1. VSr$_{3}$PO$_{8}$ (space group R3m, No. 160), 2.5 GPa: PBEsol frequency of the lowest Γ-point optical mode (negative values denote imaginary frequencies) -65.32 cm^-1
2. Cs$_{2}$SCl$_{6}$ (space group Fm$\bar{3}$m, No. 225): r2SCAN computed minimum direct band gap 2.644 eV
3. Al$_{7}$Sb (space group P$\bar{6}$m2, No. 187): r2SCAN+SOC average DOS within approximately ±0.2 eV of the Fermi level 0.456 states/eV per atom
4. GaTi$_{2}$Sb$_{3}$ (space group P$\bar{4}$m2, No. 115): OFR2 average DOS within approximately ±0.2 eV of the Fermi level 0.457 states/eV per atom
5. Mg2Be3STe4 (space group R3m): r2SCAN+SOC reciprocal of the direction-averaged inverse hole effective mass 0.417 m0
6. InAgSr (space group Imm2, No. 44): HSE06 (remark: doubtful: it includes the strain energy of another functional's geometry) formation energy from the elements -0.41 eV per atom
7. Ge$_{2}$Se$_{3}$ (space group R$\bar{3}$, No. 148): r2SCAN (remark: doubtful: it includes the strain energy of another functional's geometry) formation energy from the elements -0.06 eV per atom
8. ordered SnBeS$_{0.5}$Se$_{1.5}$ (space group P3m1, No. 156): HSE06 computed band-gap energy 0.43 eV
9. MnO (space group Cmc2$_{1}$, No. 36): HSEsol (remark: doubtful: it relaxed to a cell whose proportions differ from the given one's by over 8%) magnetization M 0.00 Bohr magnetons per atom
10. ZrCl4 (space group I-42m): r2SCAN+D3(BJ) V/N 31.4 Å3/atom; vs experiment: ZrCl4 (P2/c): volume 27.82 Å³/atom (diffraction)
11. Ti2SnPtS8 (space group P3m1): r2SCAN0 computed band-gap energy 1.75 eV
12. W$_{3}$Si$_{4}$ (space group I4/mmm, No. 139): HISS+SOC computed band-gap energy 0.00 eV